Simulation summary

| compound | symmetry | system | measured | theory | computed minimum direct band gap [eV] |
|---|---|---|---|---|---|
| yttrium indium gallium oxide Y2InGaO6 | P-6m2 | at 16 GPa | - | GW (G0W0 from PBE) | 4.779 |
| Hf3GeO8 | P-43m | - | - | PBE0 | 6.902 |
| CsSr2AsCl2 | P-6m2 | +1.5% shear, axes [0001] and [1-100] | - | WC | 0.488 |
| GeSi2 | C2/m | -3% uniaxial strain parallel to [100] | - | HSE06@PBE | 0.775 |
| indium aluminum arsenide InAlAs2 | Pmn21 | fixed GaAlAs2 cell | - | HSE06@PBE | 1.673 |
| CdZnSi2O6 | R3 | - | - | HSE06@PBE | 4.972 |
| calomel (mercury(I) chloride) | - | - | - | PBE0@PBE | 4.540 |
| gallium aluminum antimonide GaAl3Sb4 | P-4m2 | at 2 GPa | - | HSE06@PBE | 1.567 |
| AlNbO4 | P-4m2 | at 20 GPa | - | PBEsol | 2.404 |
| bismuth bromide | P6322 | (0001) in-plane biaxial strain of -4.5%, no out-of-plane cell relaxation | - | HSE06@PBE | 2.945 |
| strontium aluminum hafnium oxide SrAl2HfO6 | Imm2 | -3% uniaxial strain parallel to [100] | - | PBEsol | 4.020 |
| wurtzite indium phosphide | P63mc | - | InP (P63mc): band gap 1.42 eV (nanostructure, 300 K, photoluminescence) | LDA | 0.568 |